First-principles data

formula; space group; system; method; remark; result; experiment
CoNi3Si8; Pm-3m; Mn substituting for Ni, 1 in 6; PET-OMat-S (machine-learned potential); -; energy of substitution 0.6 eV; -
ordered Sb2S1.5Te1.5; -; neutral S-on-Sb antisite (S_Sb) (next to 2 S and 4 Te) in a sheet, 20-atom cell, from the pure elements; RPBE; doubtful: it includes the strain energy of another functional's geometry; formation energy E_f 1.0 eV; -
rock-salt SnSe; #225; -; CHGNet 0.3.0 (machine-learned potential); -; average volume per atom 28 Å³ per atom; volume = 27.27 Å³/atom (diffraction)
orthorhombic tridymite (SiO2); #20; -; DFT (PBE); doubtful: it includes the strain energy of another functional's geometry; E_f -2.7 eV per atom; SiO2 (c II, P3121): formation enthalpy = -910.7 kJ/mol (298.15 K, crystalline form stable below 848 K)
HfSnS4(110) slab; #74; 5.1 Å film; optB88-vdW; -; E_vac − E_VBM 6.2 eV; -
KSbS2(001) slab; #15; 11.9 Å film; HSE06@PBE; -; electron affinity 3.1 eV; -
TiSi2; -; slab cut parallel to the (001) plane, about 11 Å thick, with Ni for the outermost Ti; DFT (PBE); -; electronic DOS in a window of about ±0.2 eV centered on the Fermi energy 0.441 states/eV per atom; -
MgAl2; #65; neutral Al vacancy (V_Al) (site 3 of 3), 36-atom cell, Mg-rich; r2SCAN meta-GGA; -; formation energy E_f 0.9 eV; -
B11 ZrAg(001) slab; -; 6.5 Å film; r2SCAN meta-GGA; -; electronic DOS in a window of about ±0.2 eV centered on the Fermi energy 1.953 states/eV per atom; -
hieratite (K2SiF6); -; neutral H at an interstitial site (H_i), 36-atom cell, from the pure elements; r2SCAN meta-GGA; doubtful: it includes the strain energy of another functional's geometry; formation energy E_f 2.5 eV; -
Ta2Nb3CN4; #139; -; DFT (PBEsol); -; "a-axis length 3.098 Å; unit-cell edge length c 22.15 Å; calculated density 11.07 g/cm3; mean distance to the closest neighbouring atom 2.166 Å; minimum distance between any two atoms 2.093 Å"; -
Bi3Se4; #166; nanosheet, 2 layers; PBE+D3(BJ); -; cleavage energy 0.4 J/m2; -
TaNbSe3; #11; -; RPBE; -; electronic DOS in a window of about ±0.2 eV centered on the Fermi energy 0.442 states/eV per atom; -
MnFe6Co; #123; Co-site Pd (Pd_Co), 1 in 4; r2SCAN meta-GGA; doubtful: it includes the strain energy of another functional's geometry; energy of substitution 0.4 eV; -
ferroelectric LiTaO3; R3c; -; DFT (PBEsol); -; average volume per atom 11 Å³ per atom; volume = 10.56 Å³/atom (diffraction)
Au2SbAsO8; #5; -; MACE-MPA-0+D3(BJ) (machine-learned potential); doubtful: it relaxed to a cell whose proportions differ from the given one's by over 8%; average volume per atom 17 Å³ per atom; -
Zn2Al3; -; slab cut parallel to the (010) plane, about 14 Å thick ({110} on the underlying cubic axes); PBEsol+D3(BJ); -; work function 4.1 eV; -
Al6In2Te2Se3S3; #156; -; MACE-MPA-0+D3(BJ) (machine-learned potential); -; "polycrystalline shear modulus in the Voigt-Reuss-Hill approximation 16.38 GPa; Young's modulus (Voigt–Reuss–Hill average) 41.26 GPa; elastic stiffness constant C11 67.68 GPa; elastic stiffness constant C12 22.54 GPa; elastic stiffness constant C13 11.83 GPa; elastic stiffness constant C33 40.60 GPa"; -
NbMoSe3Te; P3m1; neutral Mo interstitial, 24-atom cell; DFT-LDA; doubtful: the average over energy may be far from the value at the Fermi level itself, and can even change the other way; electronic DOS in a window of about ±0.4 eV centered on the Fermi energy 0.501 states/eV per atom; -
NaLiGeTeO6; #146; Ge-site In (In_Ge), 1 in 4; DFT (PBEsol); -; "net spin magnetisation per cell 0.999 Bohr magnetons; largest atomic spin magnetic moment 0.102 Bohr magnetons"; -
WReO6; #123; neutral H at an interstitial site (H_i), 32-atom cell, from the pure elements; r2SCAN meta-GGA; doubtful: it includes the strain energy of another functional's geometry; formation energy E_f 1.8 eV; -
WMoO6; Pm; sheet, 1 layer; rVV10; doubtful; electron affinity 7.6 eV; -
NiCoS2; #164; -; DFT (PBEsol); -; "electronic DOS in a window of about ±0.2 eV centered on the Fermi energy 0.862 states/eV per atom; average band velocity magnitude at EF 3.100 10⁵ m/s"; -
Li4PH; I41/a; (001) surface, 6.0 Å film; WC; -; E_vac − E_VBM 3.4 eV; -
FeCoNi(010) slab; #44; 3.5 Å film; MEAM (force field); -; surface formation energy 2.1 J/m2; -
HgCr2S4; #141; Hg-site Sb (Sb_Hg), 1 in 4; DFT (PBEsol); -; "net spin magnetisation per cell 23.38 Bohr magnetons; largest atomic spin magnetic moment 2.621 Bohr magnetons"; -
ordered InP0.5As0.5; #115; neutral As vacancy (V_As), 32-atom cell, from the pure elements; DFT (PBEsol); doubtful; formation energy E_f 2.4 eV; -
HfNCl; #59; nanosheet, 1 layer; PET-MAD-S 1.6+D3(BJ) (machine-learned potential); -; cleavage energy 0.2 J/m2; -
WSiC2; #156; neutral C vacancy (V_C) (next to 4 W), 32-atom cell, from the pure elements; vdW-DF-C09; doubtful: it includes the strain energy of another functional's geometry; formation energy E_f 0.0 eV; -
Na6AsPS8; #81; neutral As-on-S antisite (As_S) (next to 1 P), 32-atom cell; HSE06@PBE; doubtful; computed largest eigenvalue gap in the neighborhood of the Fermi level 0.846 eV; -
NiSi2; #225; -; DFT (PBE); -; electronic DOS in a window of about ±0.4 eV centered on the Fermi energy 0.297 states/eV per atom; -
InP; -; -; PBE+D4; -; average volume per atom 26 Å³ per atom; volume = 25.03 Å³/atom (diffraction)